DFT results

r²SCAN+D3(BJ)-ATM run on RbLiGeF6 (space group P312), on the lattice of CsLiGeF6 finished: static dielectric constant ε_0 = 6
DFT-HSE06 run on AgAuIn2Se4 (space group I-4) finished: calculated E_g (direct) = 0.405 eV, harmonic average of the effective mass of holes over crystal directions = 0.134 mₑ
PET-MAD-S 1.6 (machine-learned potential) run on hexagonal Ti6NbAlC4 (space group P-6m2) finished: cell volume per atom = 13 Å³/atom
DFT (LDA) run on orthorhombic YRhC2 (space group Amm2) finished: cell volume per atom = 13 Å³/atom
DFT-r2SCAN run on rhombohedral Mn (space group R-3m), pressure: 15 GPa (remark: without LO-TO splitting) finished: highest Γ-point phonon frequency = 317 cm⁻¹
OFR2 run on BaS3 (space group Aea2), -1.2% uniaxial strain along [010] finished: cell volume per atom = 27 Å³/atom; vs measured: unstrained BaS3 (P21212): volume = 24.16 Å³/atom (diffraction)
DFT-PBEsol run on monoclinic ScBiS2 (space group C2/c), [010] axis strained uniaxially by -0.8% finished: density of electronic states g(E) within roughly 0.2 eV on either side of the Fermi level = 0.134 states/eV per atom, strain energy per atom = 0.335 meV/atom, uniaxial tensile stress (negative in compression) = -0.530 GPa
DFT-HSE06 run on cubic HfAuCoZn (space group F-43m) (remark: not the ground state; without LO-TO splitting) finished: highest Γ-point phonon frequency = 175 cm⁻¹
HSE06+BSE run on BaTeO3 (space group P21/m) finished: lowest direct exciton binding energy = 0.857 eV, lowest bright exciton energy = 3.063 eV, RI at 589 nm (incl. excitons) = 2.096
DFT-r2SCAN run on orthorhombic Ge2Si5C (space group Pmm2) finished: cell volume per atom = 18 Å³/atom
SG4 run on B5N3PAs (space group Imm2) finished: lowest zone-center optical phonon frequency (negative if imaginary) = 163.7 cm⁻¹
TM run on Cu2NiSnO4 (space group P2/m) finished: max. atomic spin moment m_s = 1.597 μ_B